Computed values

Task: estimate the PBEsol+DMFT result for LaMnSbO6 in P312 (at 3 GPa).
Answer: largest screened d-shell local moment in the paramagnetic phase 2.959 μB and largest instantaneous d-shell magnetic moment 3.159 μB

Task: estimate the rVV10 result for TaMoS4 in Pmmn.
Answer: density of states N(E) averaged over approximately EF ± 0.4 eV 0.507 states/eV per atom, Hill shear modulus 30.03 GPa, isotropic Young's modulus in the Voigt–Reuss–Hill (VRH) scheme 76.35 GPa and ν (Hill average) 0.271

Task: estimate the r²SCAN result for Mo8Cu in I4/mmm (at the lattice parameters of TiMo8).
Answer: elastic stiffness constant C33 405.6 GPa, elastic stiffness constant C44 74.07 GPa, ν (Hill average) 0.347, polycrystalline longitudinal elastic wave velocity vl 5.789 km s⁻¹, polycrystalline transverse sound velocity 2.800 km s⁻¹ and Debye temperature from elastic constants 374.7 K

Task: estimate the PBEsol+D3 result for Te in R-3 (at 2 GPa).
Answer: calculated lowest direct bandgap 0.401 eV
Experimentally, Te (P3121) at ambient pressure has a band gap of 0.34 eV (300 K).

Task: estimate the r²SCAN result for In5GaMg4 in P4/mmm.
Answer: mean atomic volume 22.5 A^3/atom

Q: What does HSE06 give for Ga12Mo in Im-3?
A: The calculated electronic band gap is 0.00 eV.

Task: estimate the N12 result for Ni2Mn in C2/m.
Answer: calculated electronic band gap 0.00 eV

Task: estimate the rVV10 result for C52H46Se4 in P-1.
Answer: mean atomic volume 11.1 A^3/atom

Q: What does rVV10 give for CH4N2Se in Pmc2_1 (+1.8% [100]/[001] shear strain)?
A: The me* is 2.20 m0.

Q: What does r²SCAN give for Fe6CoPt2Mn in P4mm?
A: The density of states N(E) averaged over approximately EF ± 0.2 eV is 0.578 states/eV per atom, the spin polarization ratio near the Fermi energy is -8.44 % and the largest atomic spin magnetic moment is 3.251 μB.

Q: What does r²SCAN-L give for Ga3V2 in P-1?
A: The mean atomic volume is 14.4 A^3/atom.

Q: What does EAM (force field) give for Mo3Ti4 in Cm (+1% equibiaxial strain in (010))?
A: The mean atomic volume is 16.8 A^3/atom.

Q: What does rVV10 give for C6H6Te6 in P2_1/c?
A: The heat of formation is 0.29 eV atom⁻¹.

Task: estimate the rVV10 result for NiFeZr4As2 in Pm.
Answer: density of states N(E) averaged over approximately EF ± 0.2 eV 0.832 states/eV per atom

Task: estimate the DD-RSH-CAM result for CdBeGeO4 in I-4.
Answer: calculated electronic band gap 5.92 eV

Task: estimate the GGA-PBEsol result for CaSnTeO6 in P312 (+1% uniaxial strain along [1-100]).
Answer: me* 0.41 m0

Task: estimate the TM result for InB4N3P2 in R3m.
Answer: 589 nm reflectivity 22.62 %, refractive index at a wavelength of 589 nm 2.794, absorption index k at 589 nm 0.221, refractive index at a wavelength of 193 nm 3.185 and absorption index k at 193 nm 1.948

Q: What does BLYP give for cotunnite-type cadmium(II) fluoride (+3% equibiaxial strain in (010))?
A: The calculated electronic band gap is 2.80 eV.
In the lab, unstrained CdF2 (Fm-3m) shows a band gap of 8.0 eV (approximate).

Task: estimate the HSE06 result for stannite Cu2CdGeSe4 in I-42m (-1% biaxial strain in the (001) plane).
Answer: calculated lowest direct bandgap 0.901 eV
Measurements on unstrained Cu2CdGeSe4 (α, stannite type, I-42m) find a band gap of 1.29 eV.

Task: estimate the HSE06 result for Ag2GeSSe2 in Cmc2_1 (+2.4% equibiaxial strain in (001)).
Answer: calculated lowest direct bandgap 1.483 eV, ΔE vs. the undeformed cell 6.472 meV atom⁻¹ and direction-averaged in-plane stress σip (positive for tension) 1.595 GPa

Q: What does HSE06 give for NTe in Cmcm?
A: The calculated electronic band gap is 0.00 eV.

Task: estimate the SevenNet-l3i5 (machine-learned potential) result for Ca2Ag7AuP4 in Pm (-2.4% biaxial strain in the (001) plane).
Answer: mean atomic volume 18.9 A^3/atom

Task: estimate the SevenNet-0 (machine-learned potential) result for Sc2GeS4 in Fd-3m.
Answer: heat of formation -1.40 eV atom⁻¹

Q: What does LDA give for Cd5Se4Te in I4/mmm (remark: doubtful: it includes the strain energy of another functional's geometry)?
A: The heat of formation is -0.40 eV atom⁻¹.

Task: estimate the GGA-PBEsol result for Ag2AuGa4 in C2/m (remark: without LO-TO splitting).
Answer: highest optical phonon frequency at Γ 212 cm-1

Q: What does r²SCAN give for FeZr2Hf4As2 in Amm2 (-1% strain applied along the [010] axis)?
A: The mean atomic volume is 18.8 A^3/atom.

Task: estimate the r²SCAN result for La3Ni2O6 (La326) in I4/mmm.
Answer: mean atomic volume 13.7 A^3/atom
Experimentally, it has a volume of 13.83 Å³/atom (298 K, diffraction).

Q: What does GGA-PBEsol give for IrCoTa2Ge2 in Pmc2_1?
A: The mean atomic volume is 14.5 A^3/atom.

Task: estimate the GGA-PBEsol result for Sn2Cd2MgO5 in Cm.
Answer: calculated electronic band gap 0.73 eV

Task: estimate the mBEEF result for SnBa in R-3m.
Answer: calculated electronic band gap 0.00 eV

Q: What does MS-B86bl give for CaNb2O6 (calcium metaniobate) in C2/m?
A: The heat of formation is -2.80 eV atom⁻¹.
In experiments on CaNb2O6 (Pbcn), the formation enthalpy is -2675.2 kJ/mol, or -3.0807 eV/atom (298 K).

Task: estimate the r²SCAN result for Al2Ni2Pd2TiHf in Pmn2_1 (-2% equibiaxial strain in (001)).
Answer: mean atomic volume 14.4 A^3/atom